First-principles data

SnO₂ (tin oxide) (P4₂/nmc, tetragonal) by revPBE → volume 12.1 Å³/atom [experiment: SnO2 (P42/mnm): volume = 11.92 Å³/atom (diffraction)]
hcp Sr (P6₃/mmc, hexagonal) by rev-vdW-DF2 → volume 55.4 Å³/atom [experiment: Sr (Fm-3m): volume = 56.32 Å³/atom (diffraction)]
Ge2Bi2SeTe4 (Cm), +3% biaxial strain in the (001) plane, other dimensions held by DFT-r2SCAN → hole mass (harmonic mean over directions) 0.178 m_e
KNaTiO₃ (potassium sodium titanium oxide) (C2/c, monoclinic) by DFT-PBEsol → lattice constant a 5.761 Å, lattice constant b 10.99 Å, lattice constant c 5.441 Å, density 3.073 g/cm³, mean distance to the nearest neighbour 2.067 Å, β of the conventional cell 97.55 °
CoAg₂Cu intermetallic (P2/m, monoclinic), (010)-plane biaxial strain: -0.8% by optB88-vdW → magnetic moment 0.34 μB/atom
MgHf₂O₅ (magnesium hafnium oxide) (Cmcm, orthorhombic), (010)-plane biaxial strain: -0.5% by DFT-PBEsol → lattice constant a 3.916 Å, lattice constant b 10.30 Å, lattice constant c 10.31 Å, density 7.373 g/cm³, mean distance to the nearest neighbour 2.007 Å, shortest distance from Hf to its first shell of neighbours 1.967 Å
In2GaAlO6 (P-6m2) by SevenNet-0+D3(BJ) (machine-learned potential) → bulk modulus 182 GPa
Mg₄Se₃Te (P3m1, trigonal), +1.6% axial strain along [11̄00] at fixed cross-section by HSE06@PBE → calculated band gap 2.40 eV
SnSSe, sheet by DFT-PBE → mean distance to the nearest neighbour 2.698 Å, height between the outermost atoms 3.338 Å, lattice constant a 3.707 Å, mean distance from the Sn site to its 6 nearest neighbours 2.715 Å
ScSn₃Si₄ (scandium tin silicide) (Pm3̄m, cubic), (001)-plane biaxial strain: +1.5% by DFT-PBEsol → volume 22.3 Å³/atom
cubic FeF₃ (Pm3̄m, cubic) by HSEsol → calculated band gap 3.41 eV
Mn₂PCl (Cm, monoclinic), (001)-plane biaxial strain: +2.4% by DFT-PBEsol → longest distance from P to its first shell of neighbours 2.314 Å, strain normal to the (001) plane -0.328 %
Si₂GeO₆ (C2, monoclinic), uniaxial strain ∥ [010]: -1% by optB88-vdW (remark: doubtful) → hole mass (harmonic mean over directions) 3.594 m_e
HfSeTe (P3m1, trigonal), under 2 GPa by LAK → density of states at the Fermi level 0.167 states/eV per atom, mean Fermi velocity 3.850 10⁵ m/s
Ga₃PAs₂ (P3m1, trigonal), +0.75% shear, axes [0001] and [11̄00] by RPBE → calculated smallest direct gap 0.682 eV
Cd₅HgS₃Te₃ (P3m1, trigonal), (112̄0)-plane biaxial strain: -1% by MACE-MPA-0 (machine-learned potential) → energy relative to the unstrained cell 1.140 meV/atom, mean in-plane stress, positive in tension -0.573 GPa
Ge₃Hf₃N₈ (Imm2, orthorhombic) by DFT-PBE (remark: doubtful) → hole mass (harmonic mean over directions) 0.840 m_e
rhombohedral V₂O₃, spins antiparallel between neighbouring (101̄0) planes by DFT-PBE → density 5.018 g/cm³, mean distance to the nearest neighbour 1.965 Å [experiment: V2O3 (corundum, R-3c): density = 4.87 g/cm³ (given as specific gravity)]
WSnTe₄ (tungsten tin telluride) (Pmn2₁, orthorhombic) by rev-vdW-DF2 → volume 29.5 Å³/atom
wurtzite AlSb, +1.5% shear, axes [11̄00] and [0001] by DFT-PBEsol → lowest optical phonon at the zone centre (negative if imaginary) 43.96 cm⁻¹
Ti (Fm-3m) by DFT-PBEsol → bulk modulus 117 GPa [experiment: Ti (hcp, P63/mmc): bulk modulus = 107 GPa (polycrystal)]
CsCl-type RuSi (Pm3̄m, cubic) by rVV10 → volume 12.9 Å³/atom
CuAu-ordered InGaSb2 (P-4m2) by DFT-r2SCAN → volume 32.0 Å³/atom
CuGaO₂ (copper gallium oxide) (Cmmm, orthorhombic), initial structure: Cmmm, form 1 by DFT-PBEsol → formation energy -1.13 eV/atom